First-principles data

- Li3Ba3Pb2Bi (P-6m2), no spin: r²SCAN cell volume per atom 33.3 Å^3/atom
- beta-K2Te2 (P63/mmc): r²SCAN+rVV10 cell volume per atom 40.6 Å^3/atom [experimental value: volume = 42.70 Å³/atom (diffraction)]
- CoC4N3 (C2/m): r²SCAN+rVV10 cell volume per atom 12.5 Å^3/atom
- β-Li3N (P63/mmc): GGA-PBE cell volume per atom 8.6 Å^3/atom [experimental value: Li3N (P6/mmm): volume = 11.36 Å³/atom (diffraction)]
- Zr3Pt2 (P42/mnm): r²SCAN cell volume per atom 19.8 Å^3/atom
- RbZnScF6 (Pmma): r²SCAN cell volume per atom 15.1 Å^3/atom
- Li2MgS2 (P-4m2): HSE cell volume per atom 18.1 Å^3/atom
- MgNiIn2 (Cmcm): r²SCAN cell volume per atom 19.1 Å^3/atom
- Mo2Mn2FeB2 (Pmmn): r²SCAN cell volume per atom 11.6 Å^3/atom
- KBiFe2O5 (Cmc21): HSE06+D3 cell volume per atom 14.4 Å^3/atom
- tellurium pentoxide (P2_1): GGA-PBE cell volume per atom 15.2 Å^3/atom [experimental value: volume = 13.85 Å³/atom (diffraction)]
- NaNi2TeO6 (C2): r²SCAN+U cell volume per atom 12.9 Å^3/atom
- ordered LiMg0.75Cd0.25As (P-43m): r²SCAN cell volume per atom 19.8 Å^3/atom
- Ta4WRe5 (R-3m): GGA-PBE cell volume per atom 16.2 Å^3/atom
- AgFeOF2 (Imma): r²SCAN cell volume per atom 11.8 Å^3/atom
- CeOsGe (P4/nmm): r²SCAN cell volume per atom 21.1 Å^3/atom
- Cu2ZrCl6 (R-3): r²SCAN cell volume per atom 23.7 Å^3/atom
- PdTa2S6 (C2/m): r²SCAN cell volume per atom 18.9 Å^3/atom [experimental value: volume = 19.25 Å³/atom (diffraction)]
- SrRe2P2 (I4/mmm): GGA-PBE cell volume per atom 19.2 Å^3/atom
- NdPb5Sb4 (R-3m): r²SCAN+rVV10 cell volume per atom 32.7 Å^3/atom
- Tm5Ag12In3 (R-3m): GGA-PBE cell volume per atom 20.7 Å^3/atom
- Tl5AsS4 (Cmc2_1): GGA-PBEsol cell volume per atom 27.7 Å^3/atom
- K2Co(CO3)2 (I-42d): r²SCAN+rVV10 cell volume per atom 13.8 Å^3/atom
- Tl2HgI4 (Pnma): r²SCAN+rVV10 cell volume per atom 41.6 Å^3/atom
- YFe3Ni2 (P6/mmm): GGA-PBE cell volume per atom 14.3 Å^3/atom
- TiVCr2C4 (P-3m1): r²SCAN cell volume per atom 8.9 Å^3/atom
- Ba2Mn2BiAs3 (Imm2): r²SCAN cell volume per atom 27.4 Å^3/atom
- RbOH·3H2O (Cm): r²SCAN+rVV10 cell volume per atom 9.0 Å^3/atom
- Cs2Ba2V3F12 (P-3): r²SCAN+rVV10 cell volume per atom 15.5 Å^3/atom
- TiP-type molybdenum monocarbide: r²SCAN cell volume per atom 10.2 Å^3/atom
- Ba3Mn2Ni4As6 (I4mm): r²SCAN cell volume per atom 20.6 Å^3/atom
- Cu2CdO2 (P4_12_12): r²SCAN cell volume per atom 13.4 Å^3/atom